Computed values

* CaRuPb$_{2}$O$_{6}$ in R$\bar{3}$, no. 148, R$\bar{3}$-type order, 57% pairs of dissimilar atoms: PBEsol near-Fermi-level density of states (DOS, window half-width ≈ 0.4 eV) 0.392 states/eV per atom, spin polarisation in the vicinity of the Fermi level 19.32 %, maximum local spin moment 0.819 μB
* Sr$_{2}$AgSn in P2$_{1}$/m, no. 11: WC calculated energy gap 0.00 eV
* Hf$_{2}$TlC MAX phase, -3% uniaxial strain parallel to [0001]: HSE06 calculated energy gap 0.00 eV
* MgAu$_{5}$Ag$_{2}$ in I4/mmm, no. 139: r2SCAN volume 17.3 A^3/atom
* Ti$_{5}$Te$_{4}$ in I4/m, no. 87, uniaxial strain ∥ [110]: -3%, transverse dimensions constant: GAM near-Fermi-level density of states (DOS, window half-width ≈ 0.2 eV) 0.762 states/eV per atom
* BaSrBi$_{4}$O$_{8}$ in Cm, no. 8: r2SCAN calculated energy gap 3.04 eV
* PtSCl$_{2}$ in P$\bar{1}$, no. 2, (100) in-plane biaxial strain of +1.2%: vdW-DF-C09 strain energy 0.796 meV atom⁻¹, ⟨σ$_{∥}$⟩ (tension positive) 0.521 GPa
* Cd$_{5}$ZnSSe$_{5}$ in P3m1, no. 156: PBEsol orientationally averaged effective hole mass (harmonic average) 0.181 m_0
* CsKCu$_{2}$C$_{4}$ in P4/mmm, no. 123: HSE06 calculated energy gap 2.93 eV
* K$_{2}$SnBr$_{6}$ in I4/m, no. 87, in the K$_{2}$GeBr$_{6}$ lattice: PBEsol (remark: doubtful) orientationally averaged effective hole mass (harmonic average) 1.310 m_0
* ZrAuIn in P$\bar{4}$3m, no. 215: PET-OMAD-S (machine-learned potential) volume 23.0 A^3/atom
* K2Zn2STeSe in Cm, no. 8: MACE-MPA-0 (machine-learned potential) lowest zone-center optical phonon frequency (negative if imaginary) 42.52 cm^-1
* Sr2YScCu4Zn4 in C2/m: r2SCAN+rVV10+SOC calculated energy gap 0.00 eV
* monoclinic HfO$_{2}$: HSE06@PBE calculated energy gap 5.90 eV [expt.: band gap = 6.0 eV (monoclinic, approximate)]
* RbSrSb in P6$_{3}$/mmc, no. 194: LDA (remark: without LO-TO splitting) highest phonon wavenumber at q = 0 (without LO–TO splitting) 128 cm^-1
* NbMn2Ga in Fm-3m, no spin: r2SCAN volume 13.0 A^3/atom
* BiNbO$_{4}$ in P2/c, no. 13: evGW@r2SCAN calculated energy gap 3.61 eV [expt.: BiNbO4 (Pnna): band gap = 3.08 eV (powder, diffuse reflectance)]
* chalcopyrite MgSiAs$_{2}$: CAM-B3LYP lowest photon energy hν with α ≥ 10 μm⁻¹ 5.448 eV, reflectance at 589 nm 18.60 %, refractive index at 589 nm 2.517, imaginary part of the refractive index at 589 nm 0.000, refractive index at 193 nm 3.461, imaginary part of the refractive index at 193 nm 1.582
* Sn3O4 in P21/c, -1.5% uniaxial strain along [001]: r2SCAN+rVV10 m$_{e}$* 0.51 m_0
* CaIn$_{2}$As in P4/mmm, no. 123: PBEsol E$_{form}$ -0.46 eV per atom
* Fe$_{4}$STe$_{3}$ in P4mm, no. 99: rev-vdW-DF2 net magnetization 0.54 Bohr magnetons per atom
* Co$_{2}$AgCu in R$\bar{3}$m, no. 166, FM configuration: PBEsol volume 12.4 A^3/atom
* AlGaSnBi$_{2}$ in P4/nmm, no. 129: AM05 volume 26.0 A^3/atom
* PbCd$_{3}$S$_{4}$ in Pm, no. 6: HSE06 calculated lowest direct band-gap energy E$_{dir}$ 2.657 eV, orientationally averaged effective hole mass (harmonic average) 0.808 m_0
* Sn$_{2}$CdO$_{2}$I$_{2}$ in C2/m, no. 12: HSE06 calculated energy gap 2.32 eV
* MgPbSnTe$_{3}$ in P3m1, no. 156, -1.5% uniaxial strain parallel to [0001]: LDA strain energy 0.991 meV atom⁻¹, axial stress under uniaxial loading (tensile positive) -0.625 GPa
* YLuAl2O6 in P4/mmm, No. 123: SevenNet-l3i5 (machine-learned potential) volume 10.1 A^3/atom
* PtS in P42/m, +0.75% shear strain between [100] and [001]: HSE06 avg. NN distance r$_{NN}$ 2.317 Å, distance from sulfur to the closest atom in its first coordination shell 2.304 Å, maximum distance from S to its first-shell neighbors 2.346 Å
* TaSn$_{4}$S$_{7}$Se$_{3}$ in P3m1, no. 156: rev-vdW-DF2 E$_{form}$ -0.54 eV per atom
* Sr$_{2}$Pb$_{4}$I$_{11}$Br in Pm, no. 6: LDA (remark: doubtful: it includes the strain energy of another functional's geometry) E$_{form}$ -1.31 eV per atom
* CsCl-type AgSc, (001) in-plane biaxial strain of +0.5%: PBEsol density 6.542 g cm⁻³, avg. NN distance r$_{NN}$ 2.932 Å, distance from silver to the closest atom in its first coordination shell 2.932 Å, maximum distance from Ag to its first-shell neighbors 2.932 Å, strain perpendicular to the (001) plane -0.771 %
* Tl$_{2}$RbAsF$_{6}$ in Fm$\bar{3}$m, no. 225: GW (G₀W₀@PBEsol) calculated energy gap 4.14 eV